Computed values

According to DFT-PBEsol, a (110)-oriented surface of BSi2As (I-42d) (d_slab = 3.6 Å) has a calculated min. direct gap of 0.542 eV.
According to r²SCAN+SOC, Al6Fe (Cmcm) has an average DOS within approximately ±0.4 eV of the Fermi level of 0.307 states/eV per atom.
According to PET-MAD-S 1.6 (machine-learned potential), As replacing Ge (AsGe) (next to 2 Ge and 2 Si) in GeSi2 (Fmmm) (1 of 12 replaced) has a substitution energy of 0.09 eV.
According to HSE06+D3, YTeBr (Pmmn) has a unit-cell parameter a of 4.222 Å, a unit cell dimension b of 6.078 Å, a lattice parameter c of 8.271 Å, a ρ of 4.638 g/cm^3, a nearest-neighbor distance averaged over all atoms of 2.887 Å and an average spacing between adjacent layers of 8.271 Å.
At the DFT-r2SCAN level, a (100)-oriented film of Sn2AuPtSr (thickness ≈ 9 Å, indices referred to the ordered cell) (remark: doubtful) shows an average DOS within approximately ±0.2 eV of the Fermi level of 0.505 states/eV per atom.
According to SevenNet-l3i5 (machine-learned potential), Al substituting for Ga (site 2 of 3) in In2Ga5Sb7 (I-4m2) (1 in 10) has a substitution energy of -0.10 eV.
According to v2-sregTM, Al replacing Ni (AlNi) (site 1 of 3) in Ni7Co (P-6m2) (1 of 21 replaced) has an average DOS within approximately ±0.4 eV of the Fermi level of 1.300 states/eV per atom, a spin polarization P close to the Fermi level of -70.05 %, a total magnetization of the cell of 17.14 μ_B and a maximum local spin moment of 1.850 μ_B.
According to SevenNet-l3i5 (machine-learned potential), La6ZnIn (I4/mmm) (remark: doubtful: it relaxed to a cell whose proportions differ from the given one's by over 8%) has a B_0 of 36 GPa.
At the mBEEF level, neutral antisite Mg on the Bi sublattice (MgBi) in Bi2AuMg6 (P-62m) (supercell of 27 atoms) shows an average DOS within approximately ±0.4 eV of the Fermi level of 0.304 states/eV per atom.
At the DFT-PBEsol level, PbCa2O4 (Fmmm) (remark: doubtful: it relaxed to a cell whose proportions differ from the given one's by over 8%) shows a calculated bandgap energy of 1.50 eV. Experimentally, PbCa2O4 (orthorhombic, Pbam) has a band gap of 2.94 eV (powder).
According to DFT-r2SCAN, a neutral Mn vacancy in Y3Mn2Ge7 (P2/m) (24-atom cell) has an average DOS within approximately ±0.4 eV of the Fermi level of 0.493 states/eV per atom, a spin polarization P close to the Fermi level of -27.48 %, a total magnetization of the cell of 8.539 μ_B and a maximum local spin moment of 3.266 μ_B.
According to DFT-PBEsol, the (010) surface of ZnTiO3 (P-1) (9.7 Å film) has a surface energy σ of 0.59 J/m².
At the DFT-HSE06 level, Ga replacing vanadium (Ga_V) in VLuO4 (C2/c) (1 of 4 replaced) shows a calculated maximum gap around the Fermi energy of 2.071 eV, a calculated HOMO-LUMO gap of 1.721 eV, a total magnetization of the cell of 2 μ_B and a maximum local spin moment of 0.757 μ_B. In experiments on undoped VLuO4 (I41/amd), the band gap is 3.76 eV (optical absorption).
At the HSE06+D3(BJ) level, a sheet of Hf3Ti2S4Se6 (Cm) (1 layer) shows a calculated bandgap energy of 0.89 eV.
At the DFT-PBEsol level, IrBaGeO6 (P312) (remark: not the ground state; doubtful) shows a formation energy of -1.61 eV/atom.
At the DFT-PBEsol level, Cd replacing Al (CdAl) in AlSr3O4F (I4/mcm) (1 of 4 replaced) shows a total magnetization of the cell of 1 μ_B and a maximum local spin moment of 0.122 μ_B.
At the HISS level, ScZrTe (P4/nmm) shows an average DOS within approximately ±0.2 eV of the Fermi level of 0.505 states/eV per atom.
According to DFT-HSE06, V substituting for Cr (6-fold site) in Cr3AgO8 (P-1) (1 in 9) has a calculated maximum gap around the Fermi energy of 2.074 eV, a calculated HOMO-LUMO gap of 2.074 eV, a total magnetization of the cell of 8 μ_B and a maximum local spin moment of 2.544 μ_B.
At the DFT-PBEsol level, the (110) surface of Ti4AuZn (P4/mmm) (4.2 Å film) shows an average DOS within approximately ±0.2 eV of the Fermi level of 1.562 states/eV per atom.
According to DFT-PBEsol, a neutral Mg-on-Sn antisite in Sr2Mg6Sn3 (P31m) (33-atom cell) has an average DOS within approximately ±0.4 eV of the Fermi level of 0.380 states/eV per atom.
At the DFT-r2SCAN level, a neutral Rh-site vacancy (VRh) in AuRhMg2 (P4/mmm) (32-atom simulation cell, with respect to the elemental phases) shows a defect formation enthalpy ΔH_f of 1.49 eV.
According to DFT-r2SCAN, a neutral W-site vacancy (VW) (14-fold site) in CrW8 (I4/mmm) (supercell of 27 atoms, under tungsten-rich conditions) (remark: doubtful) has a defect formation enthalpy ΔH_f of 3.75 eV.
At the DFT-PBEsol level, the (001) surface of HfPdAu2 (Pmmn) (5.0 Å film) shows a surface energy σ of 1.40 J/m².
At the DFT-PBEsol level, a (100)-oriented surface of Sn3Mg4 (Immm) (d_slab = 8.1 Å) shows an average DOS within approximately ±0.2 eV of the Fermi level of 0.506 states/eV per atom.